Crystal  Space group  System  measured  Functional  Remark  Result
LaY2Se3  Immm  -  -  DFT (PBEsol)  -  volume per atom 24.4 A^3/atom
TiMoSi  Ima2  -  -  r²SCAN+rVV10  -  E_f -0.59 eV/atom
NbWSi4  Cmmm  neutral vacancy on the Si sublattice (next to 3 Nb, 5 Si and 2 W), 36-atom cell  -  r2SCAN meta-GGA  -  N(E) within ~0.4 eV of EF 0.333 states/eV per atom
VFeBr6  R3  -  -  rev-vdW-DF2  not the ground state  net spin moment 0.76 μ_B/atom
TiVSi4  F222  -  -  optB86b-vdW  -  N(E) within ~0.2 eV of EF 0.339 states/eV per atom
InGaO3(0001)  R-3  4.8 Å film  -  MACE-MPA-0 (machine-learned potential)  -  γ_surf 1.26 J/m2
Al2SeS  P6_3mc  sheet, 3 layers  -  optB88-vdW  doubtful  E_vac − E_VBM 6.12 eV
TaNb3O10  Pm  -  -  DFT (PBEsol)  -  calculated Eg 2.59 eV
CV2  P-3m1  neutral vacancy on the vanadium sublattice, 27-atom cell  -  rev-vdW-DF2  -  N(E) within ~0.4 eV of EF 0.683 states/eV per atom
Ga5AsSb4(1 0 0)  I-4m2  6.5 Å film  -  DFT (PBE)  -  E_vac − E_VBM 4.59 eV
NaCl-type BaO(1 1 0)  -  9.9 Å film  -  SevenNet-l3i5 (machine-learned potential)  -  γ_surf 0.79 J/m2
MgSb2  P2_1/m  -  -  DFT (PBEsol)  -  lattice parameter a 4.579 Å; b 4.032 Å; c-axis lattice parameter 8.443 Å; ρ 5.713 g cm⁻³; mean nearest-neighbor separation 2.929 Å; β angle of the conventional unit cell 93.04 deg
Ni3Pb2Se2 shandite  -  Ga incorporated on the Pb sublattice (8-fold site), 25% Ga  -  DFT-LDA  doubtful  N(E) within ~0.4 eV of EF 0.565 states/eV per atom; net spin magnetic moment per cell 0.000 μ_B; largest local magnetic moment (spin contribution) 0.000 μ_B
Zn2STe  R3m  neutral vacancy on the Zn sublattice (next to 3 S and 1 Te), 28-atom cell, from the pure elements  -  PET-MAD-S 1.6 (machine-learned potential)  -  defect formation energy 2.33 eV
B2 CoSi(1 1 0)  -  7.8 Å film  -  MACE-MPA-0 (machine-learned potential)  -  γ_surf 1.12 J/m2
cubic ZnS  -  neutral vacancy on the Zn sublattice, 32-atom cell, Zn-rich  -  DFT-LDA  doubtful: it includes the strain energy of another functional's geometry  defect formation energy 4.19 eV
CdI2  -  S incorporated on the I sublattice in a sheet, under +1% of biaxial strain in its plane, 12.5% S  -  DFT (PBEsol)  -  work function Φ 6.24 eV
InAlAs2(10-10)  P-3m1  13.3 Å film  -  DFT (PBEsol)  -  N(E) within ~0.2 eV of EF 0.413 states/eV per atom
Ga3Al5Sb8  Cm  neutral Al-on-Sb antisite defect (site 6 of 6), 32-atom cell  -  revPBE+D3(BJ)  -  calculated HOMO-LUMO energy gap ΔEHL 0.000 eV
Hg3S2Se(0 1 0)  Cm  19.0 Å film  -  HSE06 hybrid DFT  -  calculated minimum direct band gap 0.809 eV
CoCu2  Fm-3m  -  -  DFT (PBE)  -  net spin moment 0.58 μ_B/atom
La2NiPd3Zn3Ge3  P3m1  -  -  DFT (PBEsol)  -  E_f -0.59 eV/atom
SrAlGe(11-20)  P-6m2  8.6 Å film  -  r2SCAN meta-GGA  -  work function Φ 3.76 eV
orthorhombic SiP  -  sheet, 1 layer  bulk SiP (Cmc21): band gap = 1.71 eV  PBE+D3(BJ)  -  calculated minimum direct band gap 1.869 eV